DFT results

Within HSE, a substitutional Pb impurity at the Al site (site 6 of 6) in Al6N2P3As (Cm) (1 out of 18) is found to have a theoretical largest spacing between adjacent energy levels near the Fermi level of 0.551 eV and a theoretical energy separation between the highest filled and lowest empty states of 0.000 eV.

Within GGA-PBEsol, a neutral S vacancy (site 2 of 7) in In2Sn3S7 (P2_1/m) (simulation box of 48 atoms) is found to have a theoretical largest spacing between adjacent energy levels near the Fermi level of 0.413 eV and a theoretical energy separation between the highest filled and lowest empty states of 0.413 eV.

A substitutional Al impurity at the Si site (site 1 of 3) in ZrTi2Pt3Si3 (P3m1) (1 out of 12) was studied in HSE, where its theoretical largest spacing between adjacent energy levels near the Fermi level equals 1.611 eV and its theoretical energy separation between the highest filled and lowest empty states equals 0.000 eV.

Within TASK, a substitutional Sb impurity at the Si site in monoclinic Cu2SiS3 (Sb doping level: 16.7%) is found to have a theoretical largest spacing between adjacent energy levels near the Fermi level of 1.946 eV and a theoretical energy separation between the highest filled and lowest empty states of 0.000 eV. As measured, undoped Cu2SiS3 (Cc) has a band gap of 2.56 eV (powder).

V substituting for Ti in SnB2TiO6 (R-3) (1 in 4) was studied in GGA-PBEsol (remark: doubtful), where its theoretical largest spacing between adjacent energy levels near the Fermi level equals 0.881 eV.

Within HSE, a substitutional Zr impurity at the Hf site (site 3 of 3) in ordered Hf0.75Ti0.25O2 (Pm) (1 out of 12) is found to have a theoretical largest spacing between adjacent energy levels near the Fermi level of 3.943 eV and a theoretical energy separation between the highest filled and lowest empty states of 3.943 eV.

HfI4 (P2/c) was studied in PBE0, where its theoretical largest spacing between adjacent energy levels near the Fermi level equals 3.849 eV and its theoretical energy separation between the highest filled and lowest empty states equals 3.849 eV.

A substitutional Pd impurity at the Si site (site 1 of 2) in SiO2 (C2/m) (1 out of 12) was studied in r²SCAN, where its theoretical largest spacing between adjacent energy levels near the Fermi level equals 3.260 eV and its theoretical energy separation between the highest filled and lowest empty states equals 0.655 eV. When undoped SiO2 (quartz, P3121) is measured, the band gap is 9.0 eV (approximate).

Within mBEEF, a neutral In-on-Al antisite in In2Ga3AlAs6 (Pmm2) (simulation box of 48 atoms) is found to have a theoretical largest spacing between adjacent energy levels near the Fermi level of 0.564 eV and a theoretical energy separation between the highest filled and lowest empty states of 0.564 eV.

Within PBEsol+SOC, a neutral Ba-on-Pr antisite in Ba2PrSbO6 (R-3) (40-atom cell) is found to have a theoretical largest spacing between adjacent energy levels near the Fermi level of 1.929 eV and a theoretical energy separation between the highest filled and lowest empty states of 0.000 eV.

A neutral As-on-B antisite (next to 1 P) in B6P3AsSb2 (Cm) (simulation box of 36 atoms) was studied in HSE, where its theoretical largest spacing between adjacent energy levels near the Fermi level equals 0.448 eV and its theoretical energy separation between the highest filled and lowest empty states equals 0.000 eV.

2H-YCuO2 (P6_3/mmc) was studied in DSH, where its theoretical largest spacing between adjacent energy levels near the Fermi level equals 4.916 eV and its theoretical energy separation between the highest filled and lowest empty states equals 4.916 eV. In the lab, YCuO2 (phase not stated) shows an optical gap of 3.5 eV.